DFT results

Pd7Au6Sn3 in P4/mmm, #123 was studied in HSEsol, where its density of states within about 0.4 eV of the Fermi energy equals 0.295 states/eV per atom.
Within DFT-LDA, SrInP in Pnma, #62 is found to have a density of states within about 0.4 eV of the Fermi energy of 0.220 states/eV per atom.
Sc3SnO in C2/m, #12 was studied in r2SCAN meta-GGA, where its density of states within about 0.4 eV of the Fermi energy equals 0.758 states/eV per atom.
Within HSE06 hybrid DFT, the point defect Ta(Al) (site 5 of 5) in TiAl3 (titanium trialuminide) in I4/mmm, #139 (x_Ta = 8.33%) is found to have a density of states within about 0.4 eV of the Fermi energy of 0.302 states/eV per atom.
Within HSE06 hybrid DFT, Pd5InGe in P4/mmm, #123 is found to have a density of states within about 0.4 eV of the Fermi energy of 0.250 states/eV per atom.
Within DFT (PBEsol), a neutral Mg-on-Sn antisite in Mg3Ir2RhSn3 in P-62m (27-atom cell) is found to have a density of states within about 0.4 eV of the Fermi energy of 0.442 states/eV per atom.
The neutral point defect V(Sr) (site 2 of 2) in BaSr2Cu in R3m, #160 (supercell of 28 atoms) was studied in HSE06 hybrid DFT, where its density of states within about 0.4 eV of the Fermi energy equals 0.876 states/eV per atom.
anti-CdI2-type tantalum hemicarbide was studied in MS-PBEl, where its density of states within about 0.4 eV of the Fermi energy equals 0.263 states/eV per atom.
Within HSE12s, the neutral point defect Zn(i) in MgLa2Pt3Zn4 in P-4m2, #115 (supercell of 30 atoms) is found to have a density of states within about 0.4 eV of the Fermi energy of 0.432 states/eV per atom.
Measurements on MnCu2Al (Fm-3m) find an ordered moment of 3.7 μB (for Mn, 77 K, neutron diffraction). MnCu2Al Heusler alloy in Fm-3m was studied in HSE12s, where its density of states within about 0.4 eV of the Fermi energy equals 0.257 states/eV per atom, its electron spin polarization in an energy window around EF equals -19.57 % and its largest local magnetic moment (spin contribution) equals 4.494 Bohr magnetons.
Within N12, a neutral H interstitial in Na2MnSnO4 in P2/m (32-atom cell) is found to have a density of states within about 0.4 eV of the Fermi energy of 0.100 states/eV per atom, an electron spin polarization in an energy window around EF of -33.75 %, a cell spin magnetic moment of 19.7 Bohr magnetons and a largest local magnetic moment (spin contribution) of 4.374 Bohr magnetons.
A neutral Ga-on-Mn antisite in TaMn4Ga in F-43m (24-atom cell) was studied in r2SCAN meta-GGA (remark: doubtful), where its density of states within about 0.4 eV of the Fermi energy equals 0.781 states/eV per atom, its electron spin polarization in an energy window around EF equals 5.96 %, its cell spin magnetic moment equals 15.12 Bohr magnetons and its largest local magnetic moment (spin contribution) equals 2.142 Bohr magnetons.
Sc substituting for Ca in Ca2MnNi3As4 in C222 (1 in 6) was studied in r2SCAN meta-GGA, where its density of states within about 0.4 eV of the Fermi energy equals 0.390 states/eV per atom, its electron spin polarization in an energy window around EF equals 7.50 %, its cell spin magnetic moment equals 11.54 Bohr magnetons and its largest local magnetic moment (spin contribution) equals 3.883 Bohr magnetons.
The neutral point defect Mg(Al) (site 1 of 4) in Mg3LaAl8 in P3, #143 (supercell of 36 atoms) was studied in r²SCAN+SOC, where its density of states within about 0.4 eV of the Fermi energy equals 0.398 states/eV per atom.
Within HSE06 hybrid DFT, Te in Pm-3m is found to have a density of states within about 0.4 eV of the Fermi energy of 0.507 states/eV per atom.
The point defect Sn(Si) (next to 4 Ni and 6 V) in VNiSi in P3m1, #156 (1 out of 12) was studied in DFT (PBEsol), where its density of states within about 0.4 eV of the Fermi energy equals 0.781 states/eV per atom, its electron spin polarization in an energy window around EF equals -0.47 %, its cell spin magnetic moment equals 3.949 Bohr magnetons and its largest local magnetic moment (spin contribution) equals 0.494 Bohr magnetons.
Within r²SCAN+SOC, the neutral point defect In(Ca) (14-fold site) in Ca5InGa2 in Fmmm, #69 (supercell of 32 atoms) is found to have a density of states within about 0.4 eV of the Fermi energy of 0.658 states/eV per atom.
Within DFT (PBEsol), ReFe2Al3 in P2/m is found to have a density of states within about 0.4 eV of the Fermi energy of 1.144 states/eV per atom, an electron spin polarization in an energy window around EF of -29.25 % and a largest local magnetic moment (spin contribution) of 0.502 Bohr magnetons.
Ca2Pt3CuAl4 in P-4m2, #115 was studied in r2SCAN meta-GGA, where its density of states within about 0.4 eV of the Fermi energy equals 0.471 states/eV per atom.
Within vdW-DF-C09, Zr5Te4 in I4/m, #87 is found to have a density of states within about 0.4 eV of the Fermi energy of 0.683 states/eV per atom.
Within HSE06 hybrid DFT, the neutral point defect La(In) in CaLa2In in P4/mmm, #123 (supercell of 32 atoms) is found to have a density of states within about 0.4 eV of the Fermi energy of 0.857 states/eV per atom.
The point defect As(Si) in CrMnIrSi in F-43m, #216 (1 out of 8) was studied in DFT (PBEsol) (remark: doubtful), where its density of states within about 0.4 eV of the Fermi energy equals 0.408 states/eV per atom, its electron spin polarization in an energy window around EF equals 71.14 %, its cell spin magnetic moment equals 17 Bohr magnetons and its largest local magnetic moment (spin contribution) equals 2.822 Bohr magnetons.
Within r2SCAN meta-GGA, LaBiRu2O6 in R3 (remark: doubtful: the average over energy may be far from the value at the Fermi level itself, and can even change the other way) is found to have a density of states within about 0.4 eV of the Fermi energy of 0.737 states/eV per atom.
Within HSE06 hybrid DFT, W substituting for Hf (site 1 of 3) in Hf3VN4 in R-3m (5.56% W) (remark: doubtful: the cell isn't fully relaxed) is found to have a density of states within about 0.4 eV of the Fermi energy of 0.246 states/eV per atom.